With DFT-PBEsol, we obtain for BAl3Sb4 [R3m] (at 0.5 GPa) (remark: without LO-TO splitting) a highest zone-center phonon frequency of 547 cm⁻¹.

With MACE-MPA-0 (machine-learned potential), we obtain for SnHg₃Se₂Te₂ [#42] (on the lattice of SnPb3Se2Te2) (remark: without LO-TO splitting) a highest zone-center phonon frequency of 175 cm⁻¹.

With HISS, we obtain for rock-salt TiC [Fm-3m] (+1% uniaxial strain along [111]) (remark: without LO-TO splitting) a highest zone-center phonon frequency of 527 cm⁻¹.

Calculations on Cu₅Ga [#65] (+2% biaxial strain in the (001) plane) with HSEsol (remark: without LO-TO splitting) yield a highest zone-center phonon frequency of 237 cm⁻¹.

With vdW-DF3-opt2, we obtain for ordered Hg₀.₇₅Zn₀.₂₅Se [#38] (at 2 GPa) (remark: without LO-TO splitting) a highest zone-center phonon frequency of 200 cm⁻¹.

Calculations on ScAu₅ [#189] with PET-OMat-S (machine-learned potential) (remark: without LO-TO splitting) yield a highest zone-center phonon frequency of 179 cm⁻¹.

With DFT-HSE06, we obtain for HfPtPdCu [I-4m2] (remark: without LO-TO splitting) a highest zone-center phonon frequency of 183 cm⁻¹.

With DFT-PBEsol, we obtain for BaFCl [#129] (remark: without LO-TO splitting) a highest zone-center phonon frequency of 283 cm⁻¹.

Calculations on SrAu₂Si₂ [#139] (on the lattice of LaAu2Si2) with optPBE-vdW (remark: without LO-TO splitting) yield a highest zone-center phonon frequency of 377 cm⁻¹.

Calculations on AgTeF₆ [#225] with DFT-HSE06 (remark: without LO-TO splitting) yield a highest zone-center phonon frequency of 495 cm⁻¹.

With DFT-PBEsol, we obtain for Cu₄Si [#87] (+1.5% uniaxial strain along [001]) (remark: without LO-TO splitting) a highest zone-center phonon frequency of 281 cm⁻¹.

With MACE-MPA-0 (machine-learned potential), we obtain for Ag2HgZrS2TeSe [P1] (remark: without LO-TO splitting) a highest zone-center phonon frequency of 312 cm⁻¹.

Calculations on MnCrAl [#129] with DFT-PBEsol (remark: without LO-TO splitting) yield a highest zone-center phonon frequency of 416 cm⁻¹.

Experiment gives Co2MnGa (Fm-3m) a highest zone-centre phonon of 260 cm⁻¹ (film, room-temperature infrared reflectance and transmittance). With DFT-PBEsol, we obtain for Heusler Co₂MnGa (+0.8% uniaxial strain along [110]) (remark: without LO-TO splitting) a highest zone-center phonon frequency of 272 cm⁻¹.

With DFT-PBEsol, we obtain for MgMo₂S₄ [#227] (remark: without LO-TO splitting) a highest zone-center phonon frequency of 436 cm⁻¹.

With DFT-HSE06, we obtain for FeRhAl₂ [#123] (remark: without LO-TO splitting) a highest zone-center phonon frequency of 407 cm⁻¹.

Calculations on Nb₂Ta₂CN₃ [#156] with DFT-PBEsol (remark: without LO-TO splitting) yield a highest zone-center phonon frequency of 647 cm⁻¹.

With PET-OMat-S (machine-learned potential), we obtain for CaZr2Ni2 [I4/mmm] (remark: without LO-TO splitting) a highest zone-center phonon frequency of 245 cm⁻¹.

With DFT-r2SCAN, we obtain for ThTeF2 [Pmmn] (remark: without LO-TO splitting) a highest zone-center phonon frequency of 386 cm⁻¹.

Calculations on SnGe6C [P3m1] (+0.75% uniaxial strain along [0001]) with DFT-PBEsol (remark: without LO-TO splitting) yield a highest zone-center phonon frequency of 579 cm⁻¹.

Calculations on BaTl2As2 [R-3m] with DFT-r2SCAN (remark: without LO-TO splitting) yield a highest zone-center phonon frequency of 157 cm⁻¹.

Calculations on La₃YS₆ [#156] (-1.5% biaxial strain in the (11-20) plane) with DFT-PBEsol (remark: without LO-TO splitting) yield a highest zone-center phonon frequency of 299 cm⁻¹.

Calculations on ZrTi₂Se₆ [#164] with rVV10 (remark: without LO-TO splitting) yield a highest zone-center phonon frequency of 273 cm⁻¹.

With DFT-PBEsol, we obtain for InAl3SbAs3 [P3m1] (remark: without LO-TO splitting) a highest zone-center phonon frequency of 365 cm⁻¹.

Calculations on GaAl₂P₂Sb [#44] with PET-OMAD-S+D3(BJ) (machine-learned potential) (remark: without LO-TO splitting) yield a highest zone-center phonon frequency of 428 cm⁻¹.

With DFT-PBEsol, we obtain for NaSe₃ [#44] (remark: without LO-TO splitting) a highest zone-center phonon frequency of 255 cm⁻¹.

Calculations on HfScIn [#129] with PET-OMat-S (machine-learned potential) (remark: without LO-TO splitting) yield a highest zone-center phonon frequency of 196 cm⁻¹.

Calculations on Ba2SSe [P4/mmm] (on the lattice of Sr2SSe) with DFT-PBEsol (remark: without LO-TO splitting) yield a highest zone-center phonon frequency of 198 cm⁻¹.

With DFT-r2SCAN, we obtain for ordered Sc₀.₂₅Al₀.₇₅N [#160] (+1.5% biaxial strain in the (0001) plane) (remark: without LO-TO splitting) a highest zone-center phonon frequency of 819 cm⁻¹.

Calculations on Gd3CoSn [Pm-3m] with DFT-PBEsol (remark: without LO-TO splitting) yield a highest zone-center phonon frequency of 170 cm⁻¹.

Experiment gives unstrained Ba3P2O8 (R-3m) a highest zone-centre phonon of 1043 cm⁻¹ (powder, Raman). Calculations on Ba3P2O8 [R-3m] (+4.5% shear strain between [1-100] and [11-20]) with DFT-r2SCAN (remark: without LO-TO splitting) yield a highest zone-center phonon frequency of 1046 cm⁻¹.

With DFT (LDA), we obtain for ZrTeS₄ [#10] (+5.4% shear strain between [100] and [010]) (remark: without LO-TO splitting) a highest zone-center phonon frequency of 320 cm⁻¹.